compound	space group	method	volume [Å³ per atom]	lab value
TaYSr₂O₆	I4/m, no. 87	r2SCAN	14.1	TaYSr2O6 (P21/c): volume = 14.04 Å³/atom (293 K, diffraction)